Q: What does PET-OMat-S (machine-learned potential) give for CsCP in R3m?
A: The formation energy from the elements is 0.46 eV per atom.

Q: What does OFR2 give for tetragonal Pt-Ni-Co compound PtNi$_{2}$Co$_{3}$ in P4/mmm, #123 (remark: doubtful: it includes the strain energy of another functional's geometry)?
A: The formation energy from the elements is 0.03 eV per atom.

Q: What does DFT-PBEsol give for trigonal cesium potassium zirconium fluoride CsKZrF$_{6}$ in P312, #149 (-3% (10$\bar{1}$0) biaxial strain)?
A: The volume is 22.2 Å3/atom.

Task: estimate the hybrid DFT (HSE06) result for monoclinic PbNbP$_{2}$O$_{8}$ in C2/m, #12 (remark: doubtful: a missing or small moment may come from starting with too little spin, or none).
Answer: calculated VBM–CBM gap 0.00 eV

Task: estimate the DFT (r2SCAN) result for tetragonal Ba$_{2}$LuO$_{3}$Br in P4/nmm, #129.
Answer: volume 20.7 Å3/atom

Task: estimate the DFT-PBEsol result for cubic antiperovskite Mg$_{3}$NSb.
Answer: formation energy from the elements -0.67 eV per atom

Task: estimate the DFT (LDA) result for hexagonal zinc molybdenum nitride ZnMoN$_{2}$ in P6$_{3}$/mmc, #194 (+1.5% (10$\bar{1}$0) biaxial strain).
Answer: energy relative to the unstrained structure 7.174 meV atom⁻¹ and average in-plane stress (σ$_{xx}$ + σ$_{yy}$)/2 (tensile > 0) 7.741 GPa

Q: What does HISS give for orthorhombic cesium sodium hafnium telluride Cs$_{2}$Na$_{2}$HfTe$_{4}$ in C222, #21?
A: The calculated VBM–CBM gap is 3.09 eV.

Task: estimate the PET-OMat-S (machine-learned potential) result for monoclinic Ag$_{2}$HgSiS$_{2}$Se$_{2}$ in C2, #5 (remark: without LO-TO splitting).
Answer: highest-frequency Γ mode without LO–TO splitting 472 cm-1

Q: What does DFT (r2SCAN) give for baddeleyite-type TaNO (+2% biaxial strain in (001), no Poisson relaxation)?
A: The total (electronic + ionic) dielectric constant is 27.9.

Q: What does hybrid DFT (HSE06) give for tetragonal lithium silver indium sulfide LiAgIn$_{2}$S$_{4}$ in I$\bar{4}$, #82?
A: The volume is 23.8 Å3/atom.

Q: What does PET-OMat-S (machine-learned potential) give for tetragonal CaNi$_{2}$SiAs in I4mm, #107?
A: The lowest optical phonon frequency at Γ (imaginary shown as negative) is 108.9 cm-1.

Q: What does hybrid DFT (HSE06) give for Pt2B in P63/mmc (+1.5% biaxial strain in the (0001) plane)?
A: The calculated VBM–CBM gap is 0.00 eV.

Q: What does r2SCAN+rVV10 give for tetragonal yttrium cobalt nickel boride YCo$_{2}$NiB in P4/mmm, #123?
A: The electronic density of states near the Fermi level (within about 0.2 eV) is 0.151 states/eV per atom.

Task: estimate the DFT-PBEsol result for trigonal tantalum zirconium vanadium nitride Ta$_{3}$ZrVN$_{5}$ in P3m1, #156.
Answer: calculated VBM–CBM gap 0.00 eV

Task: estimate the DFT-PBEsol result for rhombohedral nickel tin fluoride NiSnF$_{6}$ in R$\bar{3}$, #148 (10 GPa).
Answer: magnetic moment per atom 0.25 Bohr magnetons per atom

Q: What does r2SCAN+D4 give for orthorhombic AgAlO$_{2}$ (uniaxial [001] strain of +4.5%)?
A: The calculated VBM–CBM gap is 1.31 eV.
In experiments on unstrained AgAlO2 (Pna21), the band gap is 2.83 eV.

Task: estimate the DFT (r2SCAN) result for In4BiSb3 in P-43m (+1.6% uniaxial strain along [001]).
Answer: volumetric mass density 5.921 g cm⁻³, mean nearest-neighbor separation 2.860 angstrom, minimum first-shell coordination distance d$_{min}$ of Bi 2.903 angstrom, longest center-to-vertex distance in the Bi coordination polyhedron 2.903 angstrom and ⟨ε$_{⊥}$⟩ -0.560 %

Task: estimate the DFT (r2SCAN) result for orthorhombic Ti$_{4}$Bi$_{2}$Sb$_{5}$As in Amm2, #38 (+1.2% (010) biaxial strain).
Answer: longest center-to-vertex distance in the Bi coordination polyhedron 3.002 angstrom and out-of-plane strain normal to (010) -0.733 %

Q: What does DFT (r2SCAN) give for trigonal Pb$_{2}$CoZnO$_{2}$Se$_{2}$ in P3m1, #156 (remark: not the ground state)?
A: The magnetic moment per atom is 0.38 Bohr magnetons per atom.

Q: What does DFT (r2SCAN) give for monoclinic CsAgAsCl$_{6}$ in C2, #5 (uniaxial [001] strain of +0.5%) (remark: without LO-TO splitting)?
A: The highest-frequency Γ mode without LO–TO splitting is 301 cm-1.

Q: What does PET-OMAD-S (machine-learned potential) give for Ba2AsCl in R-3m?
A: The formation energy from the elements is -1.70 eV per atom.

Q: What does DFT-PBEsol give for rhombohedral CdSiF$_{6}$ in R$\bar{3}$, #148?
A: The elastic stiffness c33 is 65.04 GPa, the elastic stiffness c44 is 36.45 GPa, the Voigt-Reuss-Hill Poisson ratio ν$_{VRH}$ is 0.138, the v$_{L}$ (polycrystal) is 3.483 km/s, the transverse elastic wave velocity in the polycrystal is 2.257 km/s and the θ$_{D}$ from the mean sound velocity is 316.1 K.

Q: What does DFT-PBEsol give for ZnSnP2 in P-4m2 (+1.6% biaxial strain in the (001) plane)?
A: The energy relative to the unstrained structure is 3.630 meV atom⁻¹ and the average in-plane stress (σ$_{xx}$ + σ$_{yy}$)/2 (tensile > 0) is 1.668 GPa.

Task: estimate the r2SCAN+D4 result for tetragonal Ba$_{2}$OTe in P4/nmm, #129.
Answer: calculated minimum direct band gap 2.177 eV
Measurements on it find an optical gap of 2.93 eV (for light polarised perpendicular to c, at an unstated temperature, by optical absorption, on a thin flake of a single crystal).

Task: estimate the HSE06+BSE result for tetragonal hafnium zirconium oxide HfZrO$_{4}$ in P$\bar{4}$m2, #115 (shear strain of +1.5% between the [001] and [110] directions).
Answer: ground-state direct-exciton binding energy 0.443 eV, first bright exciton energy E$_{X}$ 5.627 eV and n at 589 nm including e–h interaction 2.307

Q: What does PET-OMat-S (machine-learned potential) give for monoclinic cobalt rhodium arsenide Co$_{3}$RhAs$_{4}$ in Pm, #6?
A: The volume is 14.1 Å3/atom.

Q: What does DFT (r2SCAN) give for hexagonal Ca$_{2}$Zn$_{2}$SiGe in P$\bar{6}$m2, #187?
A: The elastic stiffness c33 is 70.25 GPa, the elastic stiffness c44 is 39.83 GPa, the Voigt-Reuss-Hill Poisson ratio ν$_{VRH}$ is 0.181, the v$_{L}$ (polycrystal) is 5.480 km/s, the transverse elastic wave velocity in the polycrystal is 3.421 km/s and the θ$_{D}$ from the mean sound velocity is 404.7 K.

Task: estimate the DFT (LDA) result for monoclinic Ag$_{2}$HgSnSTe$_{3}$ in Cm, #8 (2 GPa).
Answer: calculated VBM–CBM gap 0.00 eV

Task: estimate the LAK result for tetragonal Ba-Y-Li-Ag compound Ba$_{2}$Y$_{2}$LiAg$_{3}$ in I4mm, #107.
Answer: electronic density of states near the Fermi level (within about 0.2 eV) 0.877 states/eV per atom

Q: What does EAM (force field) give for tetragonal Ti-Au compound TiAu$_{3}$ in P4/mmm, #123?
A: The elastic stiffness c44 is 40.50 GPa, the Voigt-Reuss-Hill Poisson ratio ν$_{VRH}$ is 0.415, the v$_{L}$ (polycrystal) is 3.392 km/s, the transverse elastic wave velocity in the polycrystal is 1.295 km/s and the θ$_{D}$ from the mean sound velocity is 168.6 K.

Q: What does hybrid DFT (HSE06) give for TaMo2SiC4 in P3m1?
A: The volume is 12.1 Å3/atom.